First-principles data

crystal & space group & case & theory & atomic volume [A^3/atom] & observed \\
\hline
MoTaSnSe₆ & P3m1 & - & optB88-vdW & 23.9 & - \\
NbNiPt & C2/c & (001) in-plane biaxial strain of +1.5% & PET-MAD-S 1.6 (machine-learned potential) & 14.7 & - \\
AuAsTe₄ & C2/m & uniaxial strain ε = -0.75% along [100] & DFT (PBEsol) & 26.0 & - \\
TaNbWMn & Imm2 & - & r²SCAN+rVV10 & 15.5 & - \\
Ca₂HfZrSbP₃ & Pm & (001) in-plane biaxial strain of -1% & DFT (PBEsol) & 21.7 & - \\
Fe₃CoNi₂Ge₂ & Fmmm & - & DFT (PBEsol) & 11.2 & - \\
BeAg₂TiS₄ & I4̄2m & - & r2SCAN meta-GGA & 20.2 & - \\
BaPdSiGe₂ & I4mm & - & PET-OMat-S (machine-learned potential) & 21.6 & - \\
Nb₃Pd & Cmmm & - & PET-MAD-S 1.6 (machine-learned potential) & 17.2 & - \\
Ta₂GaC MAX phase & - & (0001) in-plane biaxial strain of -2.4% & MS-PBEl & 13.8 & - \\
MgLaCo₂P₂ & P3̄m1 & - & HSE06 hybrid DFT & 15.4 & - \\
famatinite Cu₃SbS₄ & I4̄2m & (100) in-plane biaxial strain of +2.4% & DFT (PBEsol) & 19.2 & unstrained Cu3SbS4 (I-42m): volume 19.49 Å³/atom (diffraction) \\